First-principles data

* Ag2PdP2O7 (C2/c), +2% biaxial strain in the (010) plane: DFT-LDA V/N 13 Å³/atom; vs experiment: unstrained Ag2PdP2O7 (C2/c): volume = 13.71 Å³/atom (293 K, diffraction)
* InAlPSb (R3m), +2% uniaxial strain along [11-20]: DFT (PBEsol) V/N 27 Å³/atom